First-principles data

At the HSE12s+SOC level, MgScIr4 [F-43m] (+1% axial strain along [111] at fixed cross-section) shows a density of states within about 0.2 eV of the Fermi energy of 0.706 states/eV per atom.

According to LAK, Rh2CuAl [P2/m] has a density of states within about 0.2 eV of the Fermi energy of 0.574 states/eV per atom.

According to r²SCAN, Fe3In [Pm-3n] has a density of states within about 0.2 eV of the Fermi energy of 0.622 states/eV per atom, a spin polarisation in the vicinity of the Fermi level of -35.25 % and a highest spin moment of any atom of 2.806 μB.

According to r²SCAN, Sc4NiPd2Zn [R-3m] has a density of states within about 0.2 eV of the Fermi energy of 0.670 states/eV per atom, a Hill shear modulus of 33.05 GPa, an aggregate Young's modulus Y (VRH) of 90.03 GPa, an elastic modulus C11 of 159.4 GPa, an elastic modulus C12 of 87.62 GPa and an elastic modulus C13 of 80.02 GPa.

According to HSE, Si3Se4 [C2/m] has a density of states within about 0.2 eV of the Fermi energy of 0.255 states/eV per atom.

At the r²SCAN level, Sr2Zn3Cd5 [P-4m2] shows a density of states within about 0.2 eV of the Fermi energy of 0.515 states/eV per atom.

At the rMS-RPBEl level, Mn6FeGaO2 [Fm-3m] shows a density of states within about 0.2 eV of the Fermi energy of 0.409 states/eV per atom, a spin polarisation in the vicinity of the Fermi level of -41.10 % and a highest spin moment of any atom of 3.043 μB.

At the BEEF-vdW level, Ti2IrRh5 [I4/mmm] shows a density of states within about 0.2 eV of the Fermi energy of 0.966 states/eV per atom.

According to GGA-PBEsol, Mn2Fe3Co2Pt [C2/m] has a density of states within about 0.2 eV of the Fermi energy of 0.629 states/eV per atom, a spin polarisation in the vicinity of the Fermi level of 26.70 % and a highest spin moment of any atom of 2.969 μB.

At the GGA-PBEsol level, Ag5Mg3 [C2/m] (in the unit cell of Ag5Ga3) shows a density of states within about 0.2 eV of the Fermi energy of 0.280 states/eV per atom.

According to HSE, TiMoTaC3 [P3m1] (-1% [0001] uniaxial strain) has a density of states within about 0.2 eV of the Fermi energy of 0.265 states/eV per atom.

According to SCAN, ZrW3Si2 [Fmm2] (in the unit cell of ZrTa3Si2) has a density of states within about 0.2 eV of the Fermi energy of 0.782 states/eV per atom.

According to HSE, Pt2NiSn [P4/mmm] has a density of states within about 0.2 eV of the Fermi energy of 0.205 states/eV per atom, an average electron speed at the Fermi level of 4.016 10⁵ m/s, a Hill shear modulus of 81.97 GPa, an aggregate Young's modulus Y (VRH) of 217.8 GPa, an elastic modulus C11 of 298.9 GPa and an elastic modulus C12 of 163.6 GPa.

According to MS-B86bl, Mg3Y4Fe2 [P2/m] has a density of states within about 0.2 eV of the Fermi energy of 0.834 states/eV per atom, a spin polarisation in the vicinity of the Fermi level of -8.21 % and a highest spin moment of any atom of 1.998 μB.

At the SG4 level, Hf2IrPtCu2Al2 [P-4m2] (on the lattice of Ti2IrPtCu2Al2) shows a density of states within about 0.2 eV of the Fermi energy of 0.472 states/eV per atom.

At the LDA level, cubic Mn3Ga [Fm-3m] (at 6 GPa) shows a density of states within about 0.2 eV of the Fermi energy of 1.205 states/eV per atom, an average electron speed at the Fermi level of 1.682 10⁵ m/s, a spin polarisation in the vicinity of the Fermi level of 76.02 % and a highest spin moment of any atom of 1.798 μB. Experimentally, Mn3Ga (I4/mmm) at ambient pressure has an ordered moment of 3 μB (powder, for Mn, neutron diffraction).

According to GGA-PBEsol, Zr3TiN [Pm-3m] has a density of states within about 0.2 eV of the Fermi energy of 0.980 states/eV per atom.

According to LDA, Zr3GeO [Cmcm] has a density of states within about 0.2 eV of the Fermi energy of 0.407 states/eV per atom.

According to HSE, L10 TiIr (shear strain of +1.8% between the [001] and [100] directions) has a density of states within about 0.2 eV of the Fermi energy of 0.583 states/eV per atom, an average electron speed at the Fermi level of 5.769 10⁵ m/s, an energy relative to the unstrained structure of 1.066 meV/atom and a τ of 1.403 GPa.

According to GGA-PBEsol, FeCuS3 [R-3] has a density of states within about 0.2 eV of the Fermi energy of 0.846 states/eV per atom and a highest spin moment of any atom of 0.953 μB.

According to r²SCAN, Nb2Ru5 [R-3m] has a density of states within about 0.2 eV of the Fermi energy of 1.230 states/eV per atom.

At the r²SCAN level, Zr2Sc4FeAs2 [Amm2] shows a density of states within about 0.2 eV of the Fermi energy of 1.208 states/eV per atom.

At the GGA-PBEsol level, SiGe7 [Cm] shows a density of states within about 0.2 eV of the Fermi energy of 0.029 states/eV per atom.

According to GGA-PBEsol, Y2Ni3SnGe4 [P-4m2] (on the lattice of Y2Ni3AlGe4) has a density of states within about 0.2 eV of the Fermi energy of 0.311 states/eV per atom.